Computed values

| compound | space group | method | result | measured |
|---|---|---|---|---|
| Zr2Ag | I4/mmm | GGA-PBE | a 3.260 Å; lattice parameter c 12.135 Å | a = 3.246, c = 12.004 Å (X-ray powder diffraction) |
| KSbSe2 | P-1 | LDA | a 6.257 Å; lattice parameter b 6.242 Å; lattice parameter c 12.218 Å; unit cell angle ∠(b, c) 99.73 deg; angle between the a and c axes 98.89 deg; unit-cell parameter γ 102.81 deg | - |
| rhombohedral sulphur | R-3 | HSEsol | a 10.636 Å; lattice parameter c 4.467 Å | a = 10.818, c = 4.28 Å |
| K2FeGe3Se8 | P2_1 | GGA-PBEsol | computed VBM–CBM gap 0.00 eV | band gap = 1.95 eV (monoclinic) |
| CdCl2-type manganese dichloride | - | RPBE | a 3.776 Å; lattice parameter c 21.705 Å | a = 3.679, c = 17.47 Å (CdCl2 type) |
| Na3Sn2ClF6 | R-3c | LAK | mean atomic volume 16.9 Å3/atom | - |
| chromium aluminum carbide MAX phase | P6_3/mmc | GGA-PBEsol | spin contribution to the Cr magnetic moment 0.00 Bohr magnetons; spin contribution to the C magnetic moment 0.00 Bohr magnetons | - |
| monoclinic gallium(II) telluride | - | BEEF-vdW | formation energy per atom -0.38 eV per atom | formation enthalpy = -78 kJ/mol, or -0.40421 eV/atom (298 K, calorimetry) |
| rhombohedral LaAlO3 | R-3c | r²SCAN, at 300 K with vibrations | mean atomic volume 11.0 Å3/atom | volume = 11.05 Å³/atom (diffraction) |
| D023 zirconium trialuminide | - | optB86b-vdW | mean atomic volume 17.3 Å3/atom | volume = 17.34 Å³/atom (diffraction) |
| spinel mercury chromium sulfide | - | r²SCAN0 | a 10.275 Å | a = 10.256 Å (normal cubic spinel, 300 K, powder XRD) |
| alpha-silver gallium oxide | - | HSEsol | formation energy per atom -1.35 eV per atom | - |